Calculated properties

Within MS-B86bl, V3Mn2Co in P4/mmm is found to have a net magnetic moment of 0.3 μB per atom.
Within HSE06, Sr2CoO3 in Immm (on the lattice of Ca2CoO3) is found to have a net magnetic moment of 0.2 μB per atom.
Pt2CoNi in C2/m was studied in LDA, where its net magnetic moment equals 0.8 μB per atom.
AlB2-type MnB2 was studied in OFR2, where its net magnetic moment equals 0.0 μB per atom. Experimentally, MnB2 (P6/mmm) has a saturation moment per atom of 0.0633 μB (AlB2 type).
Within LDA, RhMn in Pm-3m is found to have a net magnetic moment of 2.0 μB per atom.
Within PBEsol+SOC, MnTe in Cmc21 (+1.6% uniaxial strain along [100]) is found to have a net magnetic moment of 0.0 μB per atom.
Within PBEsol, MnAgF6 in R-3 (on the lattice of ReAgF6) is found to have a net magnetic moment of 0.2 μB per atom.
NaBaAgVSe4 in I-4 was studied in PBEsol, where its net magnetic moment equals 0.1 μB per atom.
Within r2SCAN, NiCo3 in Pm-3m is found to have a net magnetic moment of 1.6 μB per atom.
Within r2SCAN+rVV10, NiSnF6 in R-3 (at 2.5 GPa) is found to have a net magnetic moment of 0.2 μB per atom.
La2CoIrGe2 in P-4m2 was studied in r2SCAN, where its net magnetic moment equals 0.1 μB per atom.
Within PBEsol+SOC, GdMoN3 in Cmcm is found to have a net magnetic moment of 1.4 μB per atom.
Within B3LYP, SnFe2I6 in C2/m is found to have a net magnetic moment of 0.9 μB per atom.
KSc2FeO6 in R-3 was studied in PBEsol+SOC, where its net magnetic moment equals 0.3 μB per atom.
Within PBEsol, CoNi2Cu in R-3m is found to have a net magnetic moment of 0.7 μB per atom.
Within PBEsol, FeCo2AlC in P4/mmm (-1% biaxial strain in the (100) plane) is found to have a net magnetic moment of 0.2 μB per atom.
Within MS0, KRhF6 in R-3 (at 20 GPa) is found to have a net magnetic moment of 0.2 μB per atom.
PtNi in R-3m was studied in AM05, where its net magnetic moment equals 0.5 μB per atom. In the lab, PtNi (disordered, Fm-3m) shows a saturation moment per atom of 0.25 μB (disordered, vibrating sample magnetometer).
Within r2SCAN, MnPt2Ni2 in C2/m is found to have a net magnetic moment of 1.1 μB per atom.
Within HSE06+D3(BJ), VSe2 in R-3m is found to have a net magnetic moment of 0.4 μB per atom.
FeCoNi in I4mm was studied in PBEsol+SOC, where its net magnetic moment equals 1.6 μB per atom. When Fe0.3333Co0.3333Ni0.3333 (alloy, Fm-3m) is measured, the saturation moment per atom is 1.7 μB (5 K, SQUID magnetometry).
Within r2SCAN, CuCoZnGa in F-43m is found to have a net magnetic moment of 0.4 μB per atom.
Fr2CsCuF6 in Fm-3m (on the lattice of Fr2CsAgF6) was studied in LDA, where its net magnetic moment equals 0.2 μB per atom.
Within WC, Ti3Cd2 in R-3m (on the lattice of Ti3Al2) is found to have a net magnetic moment of 0.4 μB per atom.